[PBE+rVV10L] Co, film with its surfaces parallel to the (111) planes, ca. 8 Å thick, outermost cobalt exchanged for ruthenium: density of states within about 0.2 eV of the Fermi level = 1.656 states/eV per atom, spin polarisation near the Fermi level = -12.91 %, largest spin moment on one atom = 1.390 μB
[rev-vdW-DF2] orthorhombic SnSe (space group Pnma): lattice constant a = 11.72 Å, lattice constant b = 4.204 Å, lattice constant c = 4.453 Å, density = 5.982 g/cm³, mean distance to the nearest neighbour = 2.776 Å, mean spacing of the layers = 5.862 Å; vs lab value: a = 11.48 Å (orthorhombic Pnma, Pnma setting, powder X-ray diffraction, on the paper's own axes), density = 6.179 g/cm³ (orthorhombic, 300 K)
[DFT-LDA] ZrTiN2 (space group R-3m), O substituting for N (next to 3 Ti and 3 Zr), 1 in 16: lattice constant a = 3.085 Å, lattice constant c = 30.23 Å, mean distance from the doped site to its 6 nearest neighbours = 2.250 Å, change in volume per atom = 0.098 %
[GGA-PBEsol] CrHf2CN2 (11-20) (space group P3m1), slab thickness = 4.8 Å: net moment = 0.22 μB/atom
[GGA-PBEsol] N-melilite (Y2Si3N4O3), B-on-Si substitution (next to 4 N), 1 in every 12 substituted: calculated widest gap near the Fermi level = 2.302 eV, calculated gap between filled and empty levels = 0.115 eV
[r2SCAN0] ScAlO3 (11-20) (space group R3c), slab thickness = 5.1 Å: calculated smallest direct gap = 6.623 eV
[PET-OMat-S (machine-learned potential)] cubic ReO3, neutral Re vacancy, 32-atom host supercell, Re-rich regime: defect formation energy = 10.41 eV
[GGA-PBEsol] AuAg2 (space group P-3m1), (10-11) surface, 4.8 Å film: work function = 4.97 eV
[GGA-PBE] C15 LuFe2 (space group Fd-3m): density of states within about 0.4 eV of the Fermi level = 0.941 states/eV per atom, spin polarisation near the Fermi level = -9.98 %, largest spin moment on one atom = 1.806 μB; vs lab value: ordered moment = 1.67 μB (for Fe, polarized neutron scattering)
[DFT-LDA] IrPt3Ge2Si2 (space group Pm), As-on-Ge substitution (next to 2 Ge, 1 Ir and 5 Pt), with 12.5% arsenic: density of states within about 0.4 eV of the Fermi level = 0.286 states/eV per atom
[PET-OMAD-S (machine-learned potential)] SnSiO4 (110) (space group I41/amd), slab thickness = 4.6 Å: surface energy = 1.16 J/m2
[GGA-PBE] HfZrO4 (space group Pmmn), (100) surface, 3.6 Å film: surface energy = 0.86 J/m2
[WC] GaAl2P3 (space group P3m1), (11-20) surface, 7.8 Å film: electron affinity = 4.34 eV
[DFT-LDA] CoNiCu2 (space group Pmmm): calculated band gap = 0.00 eV
[PET-MAD-S 1.6 (machine-learned potential)] LaBi2 (space group Cmce) (remark: without LO-TO splitting): top optical phonon = 111 cm-1
[mBJ] Si5GeN8 (space group I-4), In substituting for Si (site 2 of 2), 20% In: calculated widest gap near the Fermi level = 2.888 eV, calculated gap between filled and empty levels = 0.000 eV